Crystal; Symmetry; experiment; Theory; Volume per atom [Å³ per atom]
Al2InScO6; R3; -; DFT-PBEsol; 10.4
Ti3CN2; I4/mmm; -; DFT-PBEsol; 9.5
Al4Ni5Cu7; P-43m; -; PET-OMat-S (machine-learned potential); 11.9
CaC2-I; -; CaC2 (P-1): volume = 16.32 Å³/atom (diffraction); DFT-r2SCAN; 16.0
15R-ZnS; R3m; volume = 19.85 Å³/atom (15-layer polytype, diffraction); PET-MAD-S 1.6 (machine-learned potential); 19.6
BiSb3Te6; Cm; -; PBE+D3(BJ); 32.0
AlCu2Co2; I4/mmm; -; DFT-PBE; 11.6
HfTeH2; P4/mmm; -; PET-MAD-S 1.6 (machine-learned potential); 21.1
Ti3Ge2Si4; C222; -; optB88-vdW; 15.2
La2Pd4As3P; Amm2; -; SevenNet-0 (machine-learned potential); 19.5
ZrTiSn2S8; P2; -; DFT (LDA); 20.6
GaAlNP; Pmc21; -; DFT-PBEsol; 15.0
Ga3CuCo; P3m1; -; DFT-PBE; 14.7
TiSiGe; P2/c; -; SevenNet-0 (machine-learned potential); 15.2
Sn4MnMg3Ni8; Pm-3m; -; SevenNet-0 (machine-learned potential); 14.4
ordered W0.5Mo0.5S2; P-6m2; -; DFT (LDA); 17.0
WMoSi4; C2/m; -; DFT-PBEsol; 13.4
α-PbO2-type TiO2; -; TiO2 (P42/mnm): volume = 10.41 Å³/atom (diffraction); rigid-ion Morse (force field); 10.4
ordered In0.5Ga0.5P0.5As0.5; R3m; -; PET-MAD-S 1.6 (machine-learned potential); 24.3
ordered Mg1.5Zn1.5Al2N4; C2; -; DFT-PBEsol; 11.2
Mo2W; Fmmm; -; DFT-PBEsol; 15.5
LiNa5C6; Imm2; -; DFT-r2SCAN; 16.7
Sn6CuAu2Ag3; R-3; -; DFT-PBEsol; 21.9
ReAuO4; I41/a; -; DFT-PBEsol; 13.6
rock-salt ZrN; Fm-3m; volume = 11.99 Å³/atom (diffraction); DFT-r2SCAN; 12.1
ordered Ga0.5Al0.5As; Pmc21; -; DFT-PBEsol; 22.8
ordered Zn0.75Hg0.25Te; P-43m; -; MACE-MPA-0 (machine-learned potential); 31.5
SnCuO2; P4mm; -; PBE+D3(BJ); 15.1
ordered Hf0.5Ti0.5Si; Pmc21; -; PET-MAD-S 1.6 (machine-learned potential); 16.0
Heusler SnNi2Mg; -; volume = 14.17 Å³/atom (diffraction); MACE-MPA-0 (machine-learned potential); 14.6
ordered Al0.5Ga0.5As0.5Sb0.5; Pm; -; DFT-PBE; 26.9
W3VGe2Si6; C2/m; -; DFT-r2SCAN; 13.6